Calculations on the (001) surface plane of insizwaite (Bi2Pt) (10.1 Å film) with r2SCAN yield a theoretical Eg of 0.00 eV. In the lab, bulk Bi2Pt (β, Pa-3) shows a band gap of 0 eV (a metal, no gap).
With PBE, we obtain for a Zn substitutional on Ga (Zn_Ga) in cubic GaReBe4 (space group F-43m) (1 in 4) a density of states within about 0.4 eV of the Fermi energy of 0.471 states/eV per atom.
With MACE-MPA-0 (machine-learned potential), we obtain for triclinic CdCa3C4O12 (space group P-1) (remark: doubtful: the cell and its end members may not have kept one structure) a mixing energy relative to CaCO3 and CdCO3 in the Pnma structure of 1.521 meV atom⁻¹.
Calculations on Cd substituting for Al (next to 4 P) in In2Al2P3As (space group Pmm2) (1 in 8) with PET-MAD-S 1.6 (machine-learned potential) yield a substitution energy E_sub of 1.23 eV.
Calculations on ZrSiC2 (space group R3m) with PBE0@PBE yield a theoretical largest eigenvalue gap in the neighborhood of the Fermi level of 2.579 eV and a theoretical energy gap between occupied and unoccupied states of 2.579 eV.
Calculations on a (100)-oriented monoclinic GaInO3 surface (space group C2/m) (12.7 Å film) with LDA yield an electron affinity (EA) of 5.30 eV.
With PBEsol, we obtain for cubic ReSTe (space group F-43m) a lattice parameter a of 10.04 Å. Experimentally, it has a = 10.057 Å (diffraction).
With LDA (VWN), we obtain for Ni (space group Fm-3m) a density of states within about 0.4 eV of the Fermi energy of 1.563 states/eV per atom, a spin polarisation in the vicinity of the Fermi level of -62.50 % and a largest atomic spin magnetic moment of 0.649 μ_B. In the lab, it shows an ordered moment of 0.6 μB (fcc, for Ni, 0 K, neutron diffraction).
With revTPSS, we obtain for trigonal GaBSb2 (space group P3m1) a density of states within about 0.4 eV of the Fermi energy of 0.103 states/eV per atom.
Calculations on a neutral native Te interstitial (Te_i) in trigonal WSTe (space group P3m1) (36-atom cell, from the pure elements) with PET-OMAD-S (machine-learned potential) (remark: doubtful: it includes the strain energy of another functional's geometry) yield a formation enthalpy of 2.74 eV.
Calculations on a Cl substitutional on Te (Cl_Te) (site 2 of 2) in rhombohedral In4Te3 (space group R-3m) (16.7% Cl) with r2SCAN yield a lattice parameter a of 4.364 Å, a length of lattice vector c of 39.89 Å, an average distance from the dopant site to its 6 nearest neighbors of 3.252 Å and a relative change in volume per atom of 2.048 %.
Calculations on orthorhombic MoWGeSi3 (space group Amm2) with vdW-DF-cx yield a density of states within about 0.2 eV of the Fermi energy of 0.096 states/eV per atom.
With PBEsol, we obtain for a (110)-oriented LiF surface (4.3 Å film) a mean NN distance of 1.945 Å, a slab thickness between the outermost nuclei of 2.759 Å and a smallest interatomic separation of 1.913 Å.
Calculations on a Sb substitutional on Mg (Sb_Mg) in MgO (1 in 16) with PBEsol yield a net magnetic moment of the simulation cell (spin only) of 0.968 μ_B and a largest atomic spin magnetic moment of 0.191 μ_B.
Calculations on Zr substituting for Hf in HfNi3 (space group P63/mmc) (1 in 6) with PBE yield a substitution energy E_sub of 0.20 eV.
With LDA, we obtain for a N substitutional on C (N_C) (next to 1 Si and 3 Sn) in trigonal SnSi2C3 (space group P3m1) (1 in 12) a theoretical largest eigenvalue gap in the neighborhood of the Fermi level of 0.592 eV and a theoretical energy gap between occupied and unoccupied states of 0.000 eV.
With TPSS, we obtain for a neutral I vacancy in LiIO3 (space group P3) (30-atom cell) a net magnetic moment of the simulation cell (spin only) of 0.995 μ_B and a largest atomic spin magnetic moment of 0.081 μ_B.
With LDA, we obtain for orthorhombic ZnSn7O8 (space group Pmm2) (remark: doubtful: it includes the strain energy of another functional's geometry) an enthalpy of formation of -1.49 eV/atom.
Calculations on a neutral Al antisite on the Sc site (Al_Sc) (site 3 of 3) in orthorhombic AlSc7N8 (space group Cmmm) (32-atom cell) with HSE06 yield a theoretical largest eigenvalue gap in the neighborhood of the Fermi level of 1.072 eV and a theoretical energy gap between occupied and unoccupied states of 1.072 eV.
Calculations on the (110) surface plane of nantokite (CuCl) (5.6 Å film) with HSE06 yield a theoretical Eg of 3.04 eV. In experiments on bulk CuCl (F-43m), the band gap is 3.4 eV.
Calculations on a neutral C vacancy (V_C) in orthorhombic Zr2CN (space group Pmmm) (under +3% of biaxial strain in the (100) plane ({110} on the underlying cubic axes), 32-atom cell) with PBEsol yield an avg. 1NN radial relaxation around the defect (+ outward, − inward) of 0.098 Å and a largest displacement of a host atom of 0.125 Å.
With HSE06@PBE, we obtain for a neutral O vacancy (V_O) (next to 3 Al and 1 Mg) in cubic Al4ZnMgO8 (space group F-43m) (28-atom cell) a theoretical largest eigenvalue gap in the neighborhood of the Fermi level of 3.232 eV and a theoretical energy gap between occupied and unoccupied states of 3.232 eV.
Calculations on an As substitutional on S (As_S) in a sheet of TaSSe (1 in 12) with PBEsol yield a substitution energy E_sub of 1.68 eV.
Calculations on a (110) surface slab of Sn4Pd (about 8 Å thick, with Pb for the outermost Sn) with BLYP yield an electron work function of 3.62 eV.
Calculations on orthorhombic Mo4V (space group Fmmm) with MACE-MPA-0 (machine-learned potential) yield an enthalpy of formation of -0.06 eV/atom.
Calculations on a neutral O interstitial in tetragonal LaC2 (space group I4/mmm) (24-atom cell, C-rich) with PBEsol yield a formation enthalpy of -2.71 eV.
With PBEsol, we obtain for a (111) surface slab of In (about 9 Å thick) a theoretical Eg of 0.00 eV.
Calculations on rhombohedral Pb8Se3STe4 (space group R-3m) with MACE-MPA-0 (machine-learned potential) yield an enthalpy of formation of -0.49 eV/atom.
With PBE+D3, we obtain for a (001)-oriented tetragonal GeSiO4 surface (space group P-421m) (16.7 Å film) (remark: doubtful: it includes the strain energy of another functional's geometry) an E_surf of 2.60 J m-2.
With SCAN, we obtain for a neutral Si vacancy (V_Si) (site 2 of 5) in trigonal CSi5 (space group P3m1) (24-atom cell) (remark: doubtful) a density of states within about 0.4 eV of the Fermi energy of 0.221 states/eV per atom.
Calculations on a (110)-oriented zinc-blende BP surface (space group F-43m) (19.2 Å film) with SevenNet-0 (machine-learned potential) yield an E_surf of 1.26 J m-2.
With PBEsol, we obtain for a (100)-oriented monoclinic Mo3Nb2 surface (space group C2/m) (6.5 Å film) (remark: doubtful: it includes the strain energy of another functional's geometry) an E_surf of 3.46 J m-2.